DFT results

PbHg2 (P6/mmm) by DFT (PBEsol) => volume 25.3 Å³ per atom
CsCl-type SbIn (Pm-3m) by DFT (PBEsol) => volume 25.9 Å³ per atom [expt.: SbIn (F-43m): volume 33.98 Å³/atom (diffraction)]